First-principles data

## Nb₃Sb (Pm3̄n)
PW91 results
remark: doubtful
density of states within about 0.2 eV of the Fermi level: 0.479 states/eV per atom

## MgGeN₂ (R3m), -2.4% biaxial strain parallel to (0001)
PBEsol results
shear modulus (Hill average): 70.91 GPa
Young's modulus (Hill average): 185.7 GPa
elastic constant C11: 304.9 GPa
elastic constant C12: 117.8 GPa
elastic constant C13: 69.40 GPa

## B2 PdCu, -2% uniaxial strain parallel to [110]
PBEsol results
remark: doubtful
density of states within about 0.2 eV of the Fermi level: 0.724 states/eV per atom

## CsCl-type CaPd (Pm3̄m)
rSCAN results
density of states within about 0.2 eV of the Fermi level: 0.369 states/eV per atom

## B₂AsSb (P4̄m2), +3.6% biaxial strain parallel to (001)
PBEsol results
transverse speed of sound in a polycrystal: 4.123 km/s
elastic Debye temperature: 529.4 K

## GaAlAs₂ (P3m1), at p = 2 GPa
r2SCAN results
computed band gap: 1.3 eV

## HfNi2Si2 (I4/mmm)
PBEsol results
volume: 13 Å³ per atom

## Al₂SbP (P3m1)
PBEsol results
volume: 25 Å³ per atom

## cubic BaCl₂, at p = 4 GPa
HSE06 results
computed band gap: 7.0 eV

## CsAu (Pm-3m)
PBEsol results
remark: without LO-TO splitting
highest zone-center phonon frequency: 60 cm⁻¹

## NiRu (R3̄m)
PBEsol results
volume: 12 Å³ per atom

## LuAuGe (P6₃mc), at p = 8 GPa
PBEsol results
change in volume: -6.290 %

## InAl₂BN₄ (P4̄2m)
PBE0@PBE results
computed band gap: 3.9 eV

## TiMoGe (P3m1)
PET-OMat-S (machine-learned potential) results
bulk modulus: 121 GPa

## Au₂PdSn (P6̄m2)
MACE-MPA-0 (machine-learned potential) results
remark: without LO-TO splitting
highest zone-center phonon frequency: 151 cm⁻¹

## PbS (P4₂/mmc)
r2SCAN results
volume: 32 Å³ per atom
experimental value: PbS (Fm-3m): volume 26.15 Å³/atom (diffraction)